formula & space group & system & lab value & functional & result \\
\hline
ZnC & P63/mmc & Ni substituting for Zn, 6.25% Ni & - & r2SCAN+rVV10 & cell parameter a 2.471 Å; length of lattice vector c 19.74 Å; average bond length at the dopant site (6 nearest neighbors) 2.499 Å; per-atom volume change ΔV/V0 -0.002 % \\
CaMgYZn & F-43m & - & - & r2SCAN meta-GGA & cell parameter a 7.457 Å; D_calc 3.503 g/cm^3; average nearest-neighbor distance 3.229 Å; minimum distance between any two atoms 3.229 Å \\
beta-MoSi2 & P6222 & Na substituting for Si, 1 in 18 & - & r2SCAN meta-GGA & cell parameter a 4.645 Å; length of lattice vector c 6.535 Å; average bond length at the dopant site (10 nearest neighbors) 2.693 Å; per-atom volume change ΔV/V0 1.984 % \\
Au4Pd5Mg4 & C2/m & mercury at the gold position (site 1 of 2), dopant: Hg, 25% & - & r2SCAN meta-GGA & cell parameter a 14.48 Å; length of lattice vector b 4.060 Å; length of lattice vector c 10.20 Å; average bond length at the dopant site (12 nearest neighbors) 2.929 Å; per-atom volume change ΔV/V0 1.784 % \\
alpha-SnSe & Pnma & - & a = 11.48 Å (orthorhombic Pnma, Pnma setting, powder X-ray diffraction, on the paper's own axes) & r2SCAN+rVV10 & cell parameter a 11.51 Å; length of lattice vector b 4.116 Å; length of lattice vector c 4.587 Å \\
CuSc2Mg2 & I4/mmm & - & - & r2SCAN meta-GGA & cell parameter a 3.278 Å; length of lattice vector c 19.24 Å \\
AlGaIn2As4 & I-42m & - & - & r2SCAN meta-GGA & cell parameter a 5.873 Å; length of lattice vector c 11.82 Å \\
Ga3AlPAs3 & Pmm2 & Hg substituting for Al, 1 in 4 & - & r2SCAN meta-GGA & cell parameter a 3.994 Å; length of lattice vector b 7.962 Å; length of lattice vector c 5.637 Å; average bond length at the dopant site (4 nearest neighbors) 2.557 Å; per-atom volume change ΔV/V0 1.165 % \\
CaCoS2O8 & C2/m & - & - & r2SCAN meta-GGA & cell parameter a 7.987 Å; length of lattice vector b 5.239 Å; length of lattice vector c 7.073 Å \\
PtRh2V & Ama2 & - & - & r2SCAN meta-GGA & cell parameter a 4.316 Å; length of lattice vector b 9.431 Å; length of lattice vector c 5.422 Å \\
Cr3Si4 & I4/mmm & aluminum at the silicon position (next to 6 Cr and 4 Si), 1-in-20 replacement & - & r2SCAN meta-GGA & cell parameter a 3.025 Å; length of lattice vector c 17.81 Å; average bond length at the dopant site (10 nearest neighbors) 2.534 Å; per-atom volume change ΔV/V0 0.498 % \\
USbTe & P4/nmm & - & a = 4.321, c = 9.063 Å (tetragonal P4/nmm, quoted experimental lattice constant) & DFT (PBEsol) & cell parameter a 4.247 Å; length of lattice vector c 8.826 Å \\
Na2ZrTeO6 & R-3 & Ta substituting for Zr, 1 in 4 & - & r2SCAN meta-GGA & cell parameter a 5.519 Å; length of lattice vector c 13.62 Å; average bond length at the dopant site (6 nearest neighbors) 1.998 Å; per-atom volume change ΔV/V0 0.014 % \\
Zn4AuPt3 & P4/mmm & - & - & r2SCAN meta-GGA & cell parameter a 2.870 Å; length of lattice vector c 14.12 Å; D_calc 14.90 g/cm^3; average nearest-neighbor distance 2.665 Å; minimum distance between any two atoms 2.639 Å \\
Ga2Ni2ScLa & P-3m1 & - & - & r2SCAN meta-GGA & cell parameter a 4.275 Å; length of lattice vector c 6.967 Å; D_calc 6.638 g/cm^3; average nearest-neighbor distance 2.653 Å; minimum distance between any two atoms 2.469 Å \\
Y5Si3 & P63/mcm & Al substituting for Si, 1 in 12 & - & r2SCAN meta-GGA & cell parameter a 8.477 Å; length of lattice vector c 6.425 Å; average bond length at the dopant site (11 nearest neighbors) 3.234 Å; per-atom volume change ΔV/V0 0.953 % \\